Compound & Space group & System & experiment & Method & Remark & Result \\
\hline
Pd2CuSn & P4/mmm & at 6 GPa & - & rev-vdW-DF2 & - & lowest zone-center optical phonon frequency (negative if imaginary) 105.6 cm-1 \\
LaPdP & P63/mmc & - & - & WC & - & atomic volume 20.6 Å³ per atom \\
MnFe & Cmmm & +2.4% biaxial strain in the (010) plane, other dimensions held & - & DFT-PBEsol & doubtful & density of states within about 0.2 eV of the Fermi energy 0.944 states/eV per atom; max. atomic spin moment m$_{s}$ 1.670 Bohr magnetons; energy difference ΔE with respect to the unstrained lattice 16.55 meV per atom; mean biaxial stress (tension positive) 9.992 GPa; electron spin polarization in an energy window around E$_{F}$ -5.53 % \\
AsCa$_{2}$Cu$_{3}$ & R$\bar{3}$m & - & - & DFT-r2SCAN & - & theoretical density 5.370 g/cc; mean distance to the closest neighbouring atom 2.765 angstrom; cell parameter a 5.164 angstrom; c-axis length 13.89 angstrom; average nearest-neighbor distance at the 6-coordinate Cu site 2.639 angstrom \\
Hf$_{4}$N$_{4}$Ti & I4/m & - & - & MACE-MPA-0 (machine-learned potential) & - & elastic stiffness coefficient c$_{44}$ 123.6 GPa; ν (Hill average) 0.270; longitudinal wave speed c$_{L}$ in a polycrystal 5.732 km/s; S-wave velocity of the polycrystalline material 3.216 km/s; Debye temperature (elastic) 458.3 K \\
CaInZnSi2 & I-4m2 & - & - & DFT-PBEsol & without LO-TO splitting & highest Γ-point phonon frequency 434 cm-1 \\
Ge$_{2}$La$_{4}$SSe & Imma & Imma ordered phase, 62% dissimilar pairs & - & MACE-MPA-0 (machine-learned potential) & - & Hill-averaged shear modulus G$_{H}$ 31.25 GPa; E$_{Hill}$ 80.04 GPa; highest phonon frequency at q = 0 for the cell used in the calculation 195.7 cm-1; energy relative to the ordered P2/m structure -13.36 meV per atom; ν (Hill average) 0.281; longitudinal wave speed c$_{L}$ in a polycrystal 4.203 km/s \\
Sn2Mg2SeTe3 & R-3m & - & - & DFT-PBEsol & - & density of states within about 0.2 eV of the Fermi energy 0.048 states/eV per atom \\
CaGa2 & R-3m & - & - & DFT-PBEsol & - & atomic volume 23.9 Å³ per atom \\
SiSn & P$\bar{3}$m1 & +2% [11$\bar{2}$0] uniaxial strain & - & DFT-PBEsol & - & atomic volume 27.2 Å³ per atom \\
CdLa$_{2}$NiO$_{6}$ & R3 & R3 ordered phase, 43% dissimilar pairs & - & optB86b-vdW+U & doubtful: it includes the strain energy of another functional's geometry & energy relative to the R$\bar{3}$ ordering with 57% unlike pairs 78.84 meV per atom \\
SnGePb4 & P-3m1 & at 3 GPa & - & DFT-PBEsol & - & atomic volume 34.1 Å³ per atom \\
orpiment (As$_{2}$S$_{3}$) & P2$_{1}$/c & - & volume 23.14 Å³/atom (diffraction) & PET-OMat-S+D3(BJ) (machine-learned potential) & - & atomic volume 22.2 Å³ per atom \\
MoTe$_{6}$V$_{2}$ & C2/m & +1.5% strain along [100], no Poisson relaxation & - & rVV10 & - & energy difference ΔE with respect to the unstrained lattice 0.806 meV per atom; stress along the uniaxial loading direction (positive for tension) 0.644 GPa \\
Au$_{2}$Si & Fm$\bar{3}$m & - & - & DFT-r2SCAN & - & bulk modulus B 133 GPa \\
C$_{3}$GaNb$_{4}$ & P6$_{3}$/mmc & +1.6% biaxial strain parallel to (0001) & - & DFT-r2SCAN & - & lattice strain Δd/d$_{0}$ of the (0001) planes -1.265 % \\
2H-CSi & - & - & CSi (cubic, F-43m): smallest direct gap 6.0 eV (300 K) & DFT-r2SCAN & - & calculated E$_{g}$^dir 4.487 eV \\
Ru3Ga & Pm-3m & - & - & SevenNet-0 (machine-learned potential) & - & longitudinal wave speed c$_{L}$ in a polycrystal 5.004 km/s; S-wave velocity of the polycrystalline material 1.253 km/s; Debye temperature (elastic) 176.9 K \\
Mn3Fe2Ni2 & R3m & - & - & DFT-HSE06 & - & calculated bandgap 0.00 eV \\
MnFeZn4 & Immm & - & - & DFT-HSE06 & - & calculated bandgap 0.00 eV \\
FeNiPd & C2/m & - & - & mBEEF & - & density of states within about 0.2 eV of the Fermi energy 0.567 states/eV per atom; electron spin polarization in an energy window around E$_{F}$ -53.90 %; max. atomic spin moment m$_{s}$ 3.170 Bohr magnetons \\
ErLuNi2Ga4 & Amm2 & - & - & DFT-PBEsol & - & calculated bandgap 0.00 eV \\
MgPd$_{4}$Zn$_{4}$ & I4/mmm & - & - & DFT-r2SCAN & - & theoretical density 9.047 g/cc; mean distance to the closest neighbouring atom 2.622 angstrom; cell parameter a 8.160 angstrom; c-axis length 3.923 angstrom; average nearest-neighbor distance at the 12-coordinate Zn site 2.722 angstrom \\
HfSSe$_{5}$V$_{2}$ & P3m1 & fixed HfZr$_{2}$SSe$_{5}$ cell & - & DFT (LDA) & - & density of states within about 0.2 eV of the Fermi energy 0.755 states/eV per atom; electron spin polarization in an energy window around E$_{F}$ 83.22 %; max. atomic spin moment m$_{s}$ 1.216 Bohr magnetons \\